DFT results

PBEsol gives Ga2Al3P2As3 in R3m, #160 a lowest zone-center optical phonon frequency (negative if imaginary) of 49.24 1/cm.

r2SCAN+D4 predicts that a 2D sheet of GaSb (gallium antimonide) (remark: doubtful) has a work function Φ of 5.18 eV.

PBE gives ScInN2 in R-3m, #166 a ΔH_f of -0.77 eV/atom.

PBE gives Ta2AsP in Imm2, #44 (+0.75% uniaxial deformation along [100]) a unit-cell parameter a of 3.406 Å, a cell length b of 3.411 Å, a c-axis length of 11.58 Å, a mass density of 11.55 g/cc, a mean nearest-neighbour (NN) spacing of 2.565 Å and a shortest bond length from As to its first coordination sphere of 2.616 Å.

GFN1-xTB (tight binding) gives a sheet of W2MoS3Se3 (+3% biaxial strain in its plane) an electron effective mass m* of 0.47 m_0.

r2SCAN+SOC gives a 2D sheet of VWS2Se2 a mean density of states in a window of roughly ±0.2 eV centred on E_F of 0.510 states/eV per atom.

SevenNet-l3i5 (machine-learned potential) gives InGa2Bi3 in P3m1, #156 (-1.6% (0001) biaxial strain) an E_strain of 3.324 meV atom⁻¹ and a ⟨σ_∥⟩ (tension positive) of -0.920 GPa.

WC predicts that Ti2MoNbRu4 in Pmmm, #47 has a mean density of states in a window of roughly ±0.2 eV centred on E_F of 0.883 states/eV per atom.

r2SCAN+rVV10 predicts that Al3B4N7 in Cm, #8 (at 2 GPa) has a hole eff. mass (directional harmonic avg.) of 1.212 m_0.

r²SCAN gives Fe5B2Sn in I4/mcm a net spin moment of 1.44 μ_B/atom.

optB88-vdW gives NbVO5 in Cm, #8 a theoretical E_g (direct) of 1.852 eV.

PBE predicts that Sr2TiSnO6 in P4/mmm, #123 has a theoretical E_g of 1.86 eV.

PBE predicts that Li2InAl in Fm-3m has a stiffness matrix element C44 of 47.74 GPa and a Poisson's ratio (Hill) of 0.273.

GW (G₀W₀@PBE) predicts that rutile titanium dioxide (+1.2% uniaxial deformation along [001]) has a theoretical E_g (direct) of 3.002 eV. Experimentally, unstrained TiO2 (rutile, P42/mnm) has a smallest direct gap of 3.2 eV.

r2SCAN+rVV10 predicts that CdPbO2 in P4mm, #99 (at 1 GPa) (remark: doubtful) has an electron effective mass m* of 0.55 m_0.

r²SCAN predicts that LaMnO3 in Pnma (-0.8% biaxial strain in the (001) plane) has a mean density of states in a window of roughly ±0.4 eV centred on E_F of 0.113 states/eV per atom, a spin polarization near the Fermi level of 99.82 %, a largest single-site spin moment (m_max) of 3.756 μB, an E_strain of 1.418 meV atom⁻¹ and a ⟨σ_∥⟩ (tension positive) of -1.919 GPa. As measured, unstrained LaMnO3 (Pnma) has an ordered moment of 3.7 μB (for Mn).

PBEsol predicts that HfTiV2O8 in P2, #3 has a mean density of states in a window of roughly ±0.4 eV centred on E_F of 0.385 states/eV per atom, a spin polarization near the Fermi level of 93.66 % and a largest single-site spin moment (m_max) of 1.047 μB.

PBEsol gives W2NiCuAl4 in P4/mmm, #123 a cell volume per atom of 13.8 Å^3/atom.

PBE predicts that Y2O3 (yttrium oxide) in R-3c, #167 (-0.75% (0001) biaxial strain) has a theoretical E_g of 4.60 eV. Experiment gives unstrained Y2O3 (Ia-3) a band gap of 5.6 eV (approximate).

MACE-MPA-0 (machine-learned potential) predicts that AlGa in P4/mmm, #123 (at 8 GPa) (remark: without LO-TO splitting) has a top zone-centre optical mode of 286 1/cm.

r²SCAN gives NbN (niobium nitride) in Fm-3m, #225 a cell volume per atom of 10.7 Å^3/atom. When it is measured, the volume is 10.47 Å³/atom (diffraction).

SCAN gives body-centered cubic tantalum a cell volume per atom of 17.6 Å^3/atom. Measurements on it find a volume of 18.06 Å³/atom (diffraction).

PBE predicts that hexagonal gallium phosphide (+2.4% axial strain along [11-20] at fixed cross-section) has a mean nearest-neighbour (NN) spacing of 2.393 Å, a shortest bond length from P to its first coordination sphere of 2.393 Å and a longest center-to-vertex distance in the P coordination polyhedron of 2.409 Å.

PET-OMat-S+D3(BJ) (machine-learned potential) gives wurtzite GaAs in P63mc (+2.4% biaxial strain in the (0001) plane) a cell volume per atom of 23.9 Å^3/atom. When unstrained GaAs (F-43m) is measured, the volume is 22.59 Å³/atom (diffraction).